- Cu12Ga (space group R-3): DFT-r2SCAN volume 12 Å³ per atom
- Mg3Co6IrZnP6 (space group R-3m): DFT-r2SCAN volume 12 Å³ per atom
- AgCdBeAlS4 (space group Pc): r2SCAN+rVV10 volume 20 Å³ per atom
- K2Sn2O3 (space group R32): r2SCAN+rVV10 volume 21 Å³ per atom; vs expt.: K2Sn2O3 (R-3m): volume 21.28 Å³/atom (diffraction)
- MnIr2 (space group I4/mmm): DFT-r2SCAN volume 14 Å³ per atom
- Cd5Te4S (space group R3m): r2SCAN+rVV10 volume 33 Å³ per atom
- NaWO3 (space group Pnma): DFT-r2SCAN volume 11 Å³ per atom; vs expt.: NaWO3 (Pm-3m): volume 11.50 Å³/atom (diffraction)
- KSr2VO5 (space group I4/mcm): DFT-PBEsol volume 15 Å³ per atom
- CuInPb2 (space group Cmcm): DFT-r2SCAN volume 25 Å³ per atom
- Cs2Sb2TeS3 (space group P-1): r2SCAN+rVV10 volume 37 Å³ per atom
- LaFe7O12 (space group Im-3): r2SCAN+U volume 11 Å³ per atom
- Na17Li3H2(CH3)2(CN2)8 (space group P1): r2SCAN+rVV10 volume 12 Å³ per atom
- Cs2CuP (space group Cmcm): r2SCAN+rVV10 volume 32 Å³ per atom
- LaBiSe3 (space group P21/m): r2SCAN+D4 volume 27 Å³ per atom
- La2Pt5B2 (space group P4/mmm): DFT-r2SCAN volume 17 Å³ per atom
- Y2Mg3N4 (space group P63/mmc): DFT-r2SCAN volume 13 Å³ per atom
- Ca2SnO4 (space group Pbam): r2SCAN+rVV10 volume 13 Å³ per atom; vs expt.: volume 13.02 Å³/atom (diffraction)
- Sr2NCl (space group R-3m): r2SCAN+rVV10 volume 23 Å³ per atom; vs expt.: volume 22.81 Å³/atom (diffraction)
- TiWBe2 (space group Fm-3m): DFT-PBEsol volume 12 Å³ per atom
- CaTi4SnGe2O12 (space group Pmmn): DFT-r2SCAN volume 14 Å³ per atom
- B2 RhGa (space group Pm-3m): DFT-r2SCAN volume 14 Å³ per atom; vs expt.: volume 13.55 Å³/atom (diffraction)
- HfNF (space group P21/m): r2SCAN+rVV10 volume 12 Å³ per atom
- Ba2ScInTe5 (space group Cmc21): r2SCAN+rVV10 volume 35 Å³ per atom
- CuBe3AlO5 (space group R3m): DFT-r2SCAN volume 8 Å³ per atom